Calculated properties

Q: What does bond-order (force field) give for ordered Cd$_{0.5}$Zn$_{0.5}$Te (P3m1) (+0.5% biaxial strain in the (0001) plane)?
A: The volume is 31 Å³ per atom.

Q: What does GGA-PBE give for LaPdRuSn$_2$ (I$\bar{4}$m2) (-1.6% uniaxial strain along [001])?
A: The volume is 23 Å³ per atom.

Task: estimate the PET-MAD-S 1.6 (machine-learned potential) result for Bi$_2$O$_3$ (P$\bar{3}$m1).
Answer: volume 15 Å³ per atom
When Bi2O3 (P-421c) is measured, the volume is 16.91 Å³/atom (diffraction).

Task: estimate the GGA-PBE result for Cu3Au-type Pt$_3$Sn (at 7.5 GPa).
Answer: volume 16 Å³ per atom
In experiments on Pt3Sn (Pm-3m) at ambient pressure, the volume is 16.00 Å³/atom (diffraction).

Task: estimate the r²SCAN+D4 result for gamma-InSe.
Answer: volume 30 Å³ per atom

Task: estimate the GGA-PBE result for CdMnO3 (I4/mcm).
Answer: volume 11 Å³ per atom

Task: estimate the MS2 result for Nb$_2$PdSi$_4$Zr (Pm).
Answer: volume 16 Å³ per atom

Task: estimate the EAM (force field) result for Ag$_2$AlCo (P3m1) (+0.75% uniaxial strain along [11-20]).
Answer: volume 16 Å³ per atom

Task: estimate the GGA-PBEsol result for Bi-IV (Cmce) (-1.6% biaxial strain in the (001) plane).
Answer: volume 30 Å³ per atom
In experiments on unstrained Bi (R-3m), the volume is 34.99 Å³/atom (4 K, diffraction).

Task: estimate the r2SCAN meta-GGA result for Al$_4$CuRu (P4/nmm).
Answer: volume 16 Å³ per atom

Task: estimate the optB88-vdW result for AsTi (Fm$\bar{3}$m) (-4.5% biaxial strain in the (001) plane).
Answer: volume 16 Å³ per atom

Q: What does GGA-PBEsol give for ordered PbS$_{0.75}$Se$_{0.25}$ (Pmmm)?
A: The volume is 26 Å³ per atom.

Q: What does DFT-LDA give for S$_2$Te$_2$WZr (Pm)?
A: The volume is 23 Å³ per atom.

Q: What does DFT-LDA give for Cs4GaVP4 (I222)?
A: The volume is 31 Å³ per atom.

Task: estimate the GGA-PBEsol result for AsCo$_2$In (P2$_1$).
Answer: volume 14 Å³ per atom

Q: What does GGA-PBEsol give for Ba$_2$O$_6$TiZr (P4/mmm)?
A: The volume is 14 Å³ per atom.

Task: estimate the DFT-LDA result for half-Heusler BiCoZr (-0.75% uniaxial strain along [110]).
Answer: volume 19 Å³ per atom

Q: What does PET-MAD-S 1.6 (machine-learned potential) give for rock-salt BiSc?
A: The volume is 27 Å³ per atom.

Q: What does GGA-PBEsol give for σ-Ni$_2$O$_7$P$_2$ (-1% biaxial strain in the (001) plane) (remark: not the ground state)?
A: The volume is 10 Å³ per atom.
In the lab, unstrained Ni2O7P2 (P21/c) shows a volume of 10.42 Å³/atom (diffraction).

Task: estimate the GGA-PBEsol result for KMo3S3 (P63/m) (-1% biaxial strain in the (0001) plane).
Answer: volume 20 Å³ per atom

Task: estimate the MACE-MPA-0 (machine-learned potential) result for Mn$_2$NZn$_2$ (Cmmm) (remark: not the ground state).
Answer: volume 12 Å³ per atom

Q: What does r²SCAN+rVV10 give for Mo$_6$W (Fmmm) (+0.75% biaxial strain in the (001) plane)?
A: The volume is 16 Å³ per atom.

Task: estimate the GGA-PBEsol result for CdMnSSe (Cm).
Answer: volume 24 Å³ per atom

Task: estimate the r2SCAN meta-GGA result for In6AlGaP8 (Amm2).
Answer: volume 20 Å³ per atom